Y₂Ni₂I (space group P-6m2)
functional: r2SCAN+rVV10
atomic volume: 22.7 A^3/atom

CsCl-type LuPd (space group Pm-3m)
functional: GGA-PBE
atomic volume: 20.5 A^3/atom
lab value: volume 20.04 Å³/atom (diffraction)

BaIr2Ge2 (space group I4/mmm)
functional: GGA-PBE
atomic volume: 21.5 A^3/atom

LaInTe₂ (space group R-3m)
functional: r2SCAN+rVV10
atomic volume: 36.6 A^3/atom

Nb2In2C (space group R-3m)
functional: r²SCAN
atomic volume: 17.8 A^3/atom

Be₄GaAsTe₄ (space group Imm2)
functional: r2SCAN+rVV10
atomic volume: 22.4 A^3/atom

TlSbTe₂ (space group R-3m)
functional: r2SCAN+rVV10
atomic volume: 33.3 A^3/atom
lab value: volume 32.93 Å³/atom (diffraction)

Na₃LuI₆ (space group C2)
functional: r2SCAN+rVV10
atomic volume: 36.9 A^3/atom

LiAg₂PO₄ (space group I-4)
functional: r²SCAN
atomic volume: 12.2 A^3/atom

Si(SO₄)₂ (space group R-3)
functional: r2SCAN+D4
atomic volume: 11.3 A^3/atom

RbLiMgO₂ (space group I-4m2)
functional: r²SCAN
atomic volume: 14.3 A^3/atom

YZnGa (space group P6₃/mmc)
functional: r2SCAN+rVV10
atomic volume: 19.8 A^3/atom

BaSiAs₂ (space group C2/m)
functional: r²SCAN
atomic volume: 28.3 A^3/atom

RbSnBr₃ (space group Cmc2₁)
functional: r2SCAN+rVV10
atomic volume: 34.4 A^3/atom

SrMg₂Pd (space group Cmcm)
functional: r2SCAN+rVV10
atomic volume: 25.0 A^3/atom

Cs₂LiScCl₆ (space group P-3m1)
functional: r2SCAN+rVV10
atomic volume: 27.4 A^3/atom
lab value: Cs2LiScCl6 (R-3m): volume 27.66 Å³/atom (diffraction)

NaLaS₂ (space group C2)
functional: r²SCAN
atomic volume: 25.5 A^3/atom

CaTaN₂ (space group R-3m)
functional: GGA-PBE
atomic volume: 12.2 A^3/atom

NaScO2 (space group I41/amd)
functional: r²SCAN
atomic volume: 11.3 A^3/atom
lab value: NaScO2 (R-3m): volume 11.77 Å³/atom (diffraction)

Ho2ScNi2 (space group P4/mbm)
functional: r²SCAN
atomic volume: 20.1 A^3/atom

Li₂Cu₃Ge (space group R-3m)
functional: r²SCAN
atomic volume: 13.8 A^3/atom

NaInO₂ (space group R-3m)
functional: r²SCAN
atomic volume: 12.3 A^3/atom

BaPd₂Ga₂ (space group P4/nmm)
functional: r²SCAN
atomic volume: 21.3 A^3/atom

AcRhAlSi₂ (space group I4mm)
functional: r²SCAN
atomic volume: 19.6 A^3/atom